DFT results

ScTa40Sb8Se8 (C2) by a learned potential, on a structure that the potential relaxed and DFT didn't → volume by a learned potential, on a structure that it relaxed and DFT didn't 20.18 Å³ per atom, formation energy by a learned potential, on a structure that it relaxed and DFT didn't -0.299 eV per atom, energy above rivals by a learned potential, on a structure that it relaxed and DFT didn't 91 meV per atom
Ca7La16BeSn8O48 (P1) by a learned potential, on a structure that the potential relaxed and DFT didn't → volume by a learned potential, on a structure that it relaxed and DFT didn't 14.07 Å³ per atom, formation energy by a learned potential, on a structure that it relaxed and DFT didn't -3.166 eV per atom, energy above rivals by a learned potential, on a structure that it relaxed and DFT didn't 46 meV per atom
MgNb2O6 (P-31m) by a learned potential, on a structure that the potential relaxed and DFT didn't → volume by a learned potential, on a structure that it relaxed and DFT didn't 11.46 Å³ per atom, formation energy by a learned potential, on a structure that it relaxed and DFT didn't -2.886 eV per atom, energy above rivals by a learned potential, on a structure that it relaxed and DFT didn't 109 meV per atom; vs experiment: MgNb2O6 (Pbcn): volume = 11.31 Å³/atom (diffraction), formation enthalpy = -2576 kJ/mol (powder, DSC heat of reaction of MgO with Nb2O5)
CaNb12SnSi4C6 (P-6) by a learned potential, on a structure that the potential relaxed and DFT didn't → volume by a learned potential, on a structure that it relaxed and DFT didn't 14.53 Å³ per atom, formation energy by a learned potential, on a structure that it relaxed and DFT didn't -0.525 eV per atom, energy above rivals by a learned potential, on a structure that it relaxed and DFT didn't 198 meV per atom
Ta3WNi2 (Cmmm) by a learned potential, on a structure that the potential relaxed and DFT didn't → volume by a learned potential, on a structure that it relaxed and DFT didn't 15.05 Å³ per atom, formation energy by a learned potential, on a structure that it relaxed and DFT didn't -0.133 eV per atom, energy above rivals by a learned potential, on a structure that it relaxed and DFT didn't 79 meV per atom
Cs6Sc8O15 (C2/m) by a learned potential, on a structure that the potential relaxed and DFT didn't → volume by a learned potential, on a structure that it relaxed and DFT didn't 16.50 Å³ per atom, formation energy by a learned potential, on a structure that it relaxed and DFT didn't -3.110 eV per atom, energy above rivals by a learned potential, on a structure that it relaxed and DFT didn't 51 meV per atom
RbClO4 (F-43m) by a learned potential, on a structure that the potential relaxed and DFT didn't → volume by a learned potential, on a structure that it relaxed and DFT didn't 19.98 Å³ per atom, formation energy by a learned potential, on a structure that it relaxed and DFT didn't -0.669 eV per atom, energy above rivals by a learned potential, on a structure that it relaxed and DFT didn't 120 meV per atom; vs experiment: RbClO4 (II): formation enthalpy = -434.59 kJ/mol; RbClO4 (Pnma): volume = 16.82 Å³/atom (diffraction)
KTi9Sn2Bi3 (P-3m1) by a learned potential, on a structure that the potential relaxed and DFT didn't → volume by a learned potential, on a structure that it relaxed and DFT didn't 21.58 Å³ per atom, formation energy by a learned potential, on a structure that it relaxed and DFT didn't -0.335 eV per atom, energy above rivals by a learned potential, on a structure that it relaxed and DFT didn't -4 meV per atom
YZr2C2N (P4/nmm) by a learned potential, on a structure that the potential relaxed and DFT didn't → volume by a learned potential, on a structure that it relaxed and DFT didn't 13.37 Å³ per atom, formation energy by a learned potential, on a structure that it relaxed and DFT didn't -1.284 eV per atom, energy above rivals by a learned potential, on a structure that it relaxed and DFT didn't 48 meV per atom
Ta24Os5Ir3 (Im-3) by a learned potential, on a structure that the potential relaxed and DFT didn't → volume by a learned potential, on a structure that it relaxed and DFT didn't 16.86 Å³ per atom, formation energy by a learned potential, on a structure that it relaxed and DFT didn't -0.401 eV per atom, energy above rivals by a learned potential, on a structure that it relaxed and DFT didn't -1 meV per atom
PbBi (Cmcm) by a learned potential, on a structure that the potential relaxed and DFT didn't → volume by a learned potential, on a structure that it relaxed and DFT didn't 32.40 Å³ per atom, formation energy by a learned potential, on a structure that it relaxed and DFT didn't 0.048 eV per atom, energy above rivals by a learned potential, on a structure that it relaxed and DFT didn't 48 meV per atom
In5S8 (F-43m) by a learned potential, on a structure that the potential relaxed and DFT didn't → volume by a learned potential, on a structure that it relaxed and DFT didn't 22.98 Å³ per atom, formation energy by a learned potential, on a structure that it relaxed and DFT didn't -0.616 eV per atom, energy above rivals by a learned potential, on a structure that it relaxed and DFT didn't 106 meV per atom
Cu4SeS5 (Pmmn) by a learned potential, on a structure that the potential relaxed and DFT didn't → volume by a learned potential, on a structure that it relaxed and DFT didn't 17.39 Å³ per atom, formation energy by a learned potential, on a structure that it relaxed and DFT didn't -0.080 eV per atom, energy above rivals by a learned potential, on a structure that it relaxed and DFT didn't 124 meV per atom
BaLaSc4Au6Ge6 (P3) by a learned potential, on a structure that the potential relaxed and DFT didn't → volume by a learned potential, on a structure that it relaxed and DFT didn't 20.25 Å³ per atom, formation energy by a learned potential, on a structure that it relaxed and DFT didn't -0.660 eV per atom, energy above rivals by a learned potential, on a structure that it relaxed and DFT didn't 115 meV per atom
MgTi6O3 (C2/m) by a learned potential, on a structure that the potential relaxed and DFT didn't → volume by a learned potential, on a structure that it relaxed and DFT didn't 13.38 Å³ per atom, formation energy by a learned potential, on a structure that it relaxed and DFT didn't -1.677 eV per atom, energy above rivals by a learned potential, on a structure that it relaxed and DFT didn't 153 meV per atom
BaGe (P3121) by a learned potential, on a structure that the potential relaxed and DFT didn't → volume by a learned potential, on a structure that it relaxed and DFT didn't 32.81 Å³ per atom, formation energy by a learned potential, on a structure that it relaxed and DFT didn't -0.541 eV per atom, energy above rivals by a learned potential, on a structure that it relaxed and DFT didn't 140 meV per atom; vs experiment: BaGe (Cmcm): volume = 32.45 Å³/atom (diffraction)
Bi4Mn6O19 (I23) by a learned potential, on a structure that the potential relaxed and DFT didn't → volume by a learned potential, on a structure that it relaxed and DFT didn't 10.95 Å³ per atom, formation energy by a learned potential, on a structure that it relaxed and DFT didn't -1.522 eV per atom, energy above rivals by a learned potential, on a structure that it relaxed and DFT didn't 72 meV per atom
YP3N6 (Pa-3) by a learned potential, on a structure that the potential relaxed and DFT didn't → volume by a learned potential, on a structure that it relaxed and DFT didn't 11.75 Å³ per atom, formation energy by a learned potential, on a structure that it relaxed and DFT didn't -0.747 eV per atom, energy above rivals by a learned potential, on a structure that it relaxed and DFT didn't 135 meV per atom
MgNi2P2 (I4/mmm) by a learned potential, on a structure that the potential relaxed and DFT didn't → volume by a learned potential, on a structure that it relaxed and DFT didn't 13.13 Å³ per atom, formation energy by a learned potential, on a structure that it relaxed and DFT didn't -0.587 eV per atom, energy above rivals by a learned potential, on a structure that it relaxed and DFT didn't 31 meV per atom
InGe2Se6 (P-31m) by a learned potential, on a structure that the potential relaxed and DFT didn't → volume by a learned potential, on a structure that it relaxed and DFT didn't 22.67 Å³ per atom, formation energy by a learned potential, on a structure that it relaxed and DFT didn't -0.223 eV per atom, energy above rivals by a learned potential, on a structure that it relaxed and DFT didn't 181 meV per atom
Sc3ReN4 (P2/c) by a learned potential, on a structure that the potential relaxed and DFT didn't → volume by a learned potential, on a structure that it relaxed and DFT didn't 10.61 Å³ per atom, formation energy by a learned potential, on a structure that it relaxed and DFT didn't -1.512 eV per atom, energy above rivals by a learned potential, on a structure that it relaxed and DFT didn't 88 meV per atom
SrAg2Ge (I4/mcm) by a learned potential, on a structure that the potential relaxed and DFT didn't → volume by a learned potential, on a structure that it relaxed and DFT didn't 26.72 Å³ per atom, formation energy by a learned potential, on a structure that it relaxed and DFT didn't -0.071 eV per atom, energy above rivals by a learned potential, on a structure that it relaxed and DFT didn't 280 meV per atom
La2Ir (Pnnm) by a learned potential, on a structure that the potential relaxed and DFT didn't → volume by a learned potential, on a structure that it relaxed and DFT didn't 32.59 Å³ per atom, formation energy by a learned potential, on a structure that it relaxed and DFT didn't -0.492 eV per atom, energy above rivals by a learned potential, on a structure that it relaxed and DFT didn't 57 meV per atom
Mg2Be17 (R-3m) by a learned potential, on a structure that the potential relaxed and DFT didn't → volume by a learned potential, on a structure that it relaxed and DFT didn't 9.27 Å³ per atom, formation energy by a learned potential, on a structure that it relaxed and DFT didn't 0.060 eV per atom, energy above rivals by a learned potential, on a structure that it relaxed and DFT didn't 60 meV per atom
Zr2S (P4/mmm) by a learned potential, on a structure that the potential relaxed and DFT didn't → volume by a learned potential, on a structure that it relaxed and DFT didn't 19.49 Å³ per atom, formation energy by a learned potential, on a structure that it relaxed and DFT didn't -1.164 eV per atom, energy above rivals by a learned potential, on a structure that it relaxed and DFT didn't 101 meV per atom
NaMnFeO4 (Pmmn) by a learned potential, on a structure that the potential relaxed and DFT didn't → volume by a learned potential, on a structure that it relaxed and DFT didn't 11.64 Å³ per atom, formation energy by a learned potential, on a structure that it relaxed and DFT didn't -1.860 eV per atom, energy above rivals by a learned potential, on a structure that it relaxed and DFT didn't 32 meV per atom
Nb5WC6 (Cmcm) by a learned potential, on a structure that the potential relaxed and DFT didn't → volume by a learned potential, on a structure that it relaxed and DFT didn't 10.86 Å³ per atom, formation energy by a learned potential, on a structure that it relaxed and DFT didn't -0.556 eV per atom, energy above rivals by a learned potential, on a structure that it relaxed and DFT didn't 51 meV per atom
LaTa2Ru3 (P4/mmm) by a learned potential, on a structure that the potential relaxed and DFT didn't → volume by a learned potential, on a structure that it relaxed and DFT didn't 17.75 Å³ per atom, formation energy by a learned potential, on a structure that it relaxed and DFT didn't -0.325 eV per atom, energy above rivals by a learned potential, on a structure that it relaxed and DFT didn't 11 meV per atom
ErNiGe (P63/mmc) by a learned potential, on a structure that the potential relaxed and DFT didn't → volume by a learned potential, on a structure that it relaxed and DFT didn't 17.50 Å³ per atom, formation energy by a learned potential, on a structure that it relaxed and DFT didn't -0.816 eV per atom, energy above rivals by a learned potential, on a structure that it relaxed and DFT didn't 49 meV per atom
Zr2SiN4 (Fd-3m) by a learned potential, on a structure that the potential relaxed and DFT didn't → volume by a learned potential, on a structure that it relaxed and DFT didn't 11.70 Å³ per atom, formation energy by a learned potential, on a structure that it relaxed and DFT didn't -1.229 eV per atom, energy above rivals by a learned potential, on a structure that it relaxed and DFT didn't 318 meV per atom
Ca12Fe14O33 (I-4) by a learned potential, on a structure that the potential relaxed and DFT didn't → volume by a learned potential, on a structure that it relaxed and DFT didn't 15.88 Å³ per atom, formation energy by a learned potential, on a structure that it relaxed and DFT didn't -2.322 eV per atom, energy above rivals by a learned potential, on a structure that it relaxed and DFT didn't 101 meV per atom
ScTe (C2/m) by a learned potential, on a structure that the potential relaxed and DFT didn't → volume by a learned potential, on a structure that it relaxed and DFT didn't 27.49 Å³ per atom, formation energy by a learned potential, on a structure that it relaxed and DFT didn't -1.092 eV per atom, energy above rivals by a learned potential, on a structure that it relaxed and DFT didn't 222 meV per atom; vs experiment: ScTe (P63/mmc): volume = 24.71 Å³/atom (293 K, diffraction)